Calculated properties

Nb4GePN2 (space group P-6m2) was studied in r2SCAN meta-GGA, where its bulk resistivity at room temperature equals 49.1 μΩ cm.
BaAgSi (space group #194) was studied in DFT-LDA, where its DOS within ~0.2 eV of EF equals 0.834 states/eV per atom.
Nb3Mo3PtAl (space group R3) was studied in MACE-MPA-0 (machine-learned potential), where its K0 equals 200 GPa.
InVSe₂ (space group #187) was studied in HSE06 hybrid DFT, where its mean atomic volume equals 21.3 Å³/atom.
Within HSE06 hybrid DFT, Rh5Sn (space group Cmmm) is found to have a DOS within ~0.4 eV of EF of 0.760 states/eV per atom.
Ag₂Cu₃Al₃ (space group #155) was studied in DFT-LDA, where its DOS within ~0.2 eV of EF equals 0.310 states/eV per atom.
La₄Se₃SCl₄ (space group #6) (under biaxial strain of +1.2% in the (001) plane) was studied in M08-HX, where its computed band gap equals 4.37 eV.
Within DFT (PBEsol), K₃RbAg₂Sb₂ (space group #6) is found to have a lowest zone-centre optic mode frequency (negative when imaginary) of 54.62 cm⁻¹.
Within HSE06 hybrid DFT, TiIr₇ (space group #225) (+2% biaxial strain parallel to (001), zero out-of-plane strain) is found to have a computed band gap of 0.00 eV.
GaAs (space group #136) was studied in r2SCAN+D3(BJ), where its mean atomic volume equals 23.8 Å³/atom. Measurements on GaAs (F-43m) find a volume of 22.59 Å³/atom (diffraction).
Within OFR2, YZrAl (space group #129) is found to have a ΔEf of -0.31 eV atom⁻¹.
Within r2SCAN+SOC, KMgRhH6 (space group F-43m) is found to have an electron band mass of 0.54 m_e.
Within r2SCAN meta-GGA, CsRb₂MgCl₅ (space group #71) is found to have a ΔEf of -2.25 eV atom⁻¹.
Within MACE-MPA-0 (machine-learned potential), BeZn2CdSe4 (space group P-42m) is found to have an elastic constant C44 of 34.56 GPa, a VRH Poisson's ratio of 0.307, a polycrystalline longitudinal sound velocity of 4.260 km/s, a S-wave velocity of the polycrystalline material of 2.249 km/s and a ΘD (elastic) of 261.5 K.
Within PBEsol+D3(BJ), wurtzite BeSe (remark: doubtful: it includes the strain energy of another functional's geometry) is found to have a ΔE relative to the ZB phase of 2.76 meV atom⁻¹.
GeO₂ (space group #33) was studied in r2SCAN meta-GGA (remark: doubtful: two programs disagree under PBEsol), where its mean NN distance equals 1.742 Å, its minimum first-shell distance around O equals 1.741 Å and its distance from O to its farthest first-shell neighbor equals 1.748 Å.
Cd2Sn2NAs3 (space group C2) was studied in DFT-LDA, where its mean atomic volume equals 23.4 Å³/atom.
Within r2SCAN+D3(BJ), HgSbP (space group #8) (+0.8% [010] uniaxial strain) is found to have a cell length a of 6.391 Å, a unit-cell parameter b of 3.723 Å, a lattice parameter c of 7.402 Å, a ρ_calc of 6.961 g cm⁻³, a mean NN distance of 2.836 Å and a minimum first-shell distance around Hg of 3.374 Å.
Within DFT (PBEsol), Ca₃Mg₃N₄ (space group #5) (remark: doubtful) is found to have a mean high-frequency relative permittivity of 7.096 and a zero-frequency electronic refractive index (directional average) of 2.664.
Within PET-MAD-S 1.6 (machine-learned potential), Zn3S2Te (space group P3m1) is found to have a Voigt–Reuss–Hill shear modulus of 31.10 GPa, a Hill-averaged Young's modulus of 80.11 GPa, an elastic constant C11 of 110.2 GPa, an elastic constant C12 of 40.71 GPa, an elastic constant C13 of 35.59 GPa and an elastic constant C33 of 122.5 GPa.
InPt₂Si₂ (space group #12) was studied in PET-OMAD-S (machine-learned potential), where its Voigt–Reuss–Hill shear modulus equals 49.06 GPa, its Hill-averaged Young's modulus equals 132.2 GPa, its VRH Poisson's ratio equals 0.347, its polycrystalline longitudinal sound velocity equals 4.364 km/s, its S-wave velocity of the polycrystalline material equals 2.112 km/s and its ΘD (elastic) equals 275.1 K.
Nb4B2SnO (space group P-6m2) was studied in HSE06 hybrid DFT, where its DOS within ~0.2 eV of EF equals 0.360 states/eV per atom.
Ti₂NbGe₂Si₄ (space group #21) was studied in DFT (PBEsol), where its K0 equals 156 GPa.
Within HSE06 hybrid DFT, GaPbIO₆ (space group #149) is found to have a computed band gap of 3.15 eV.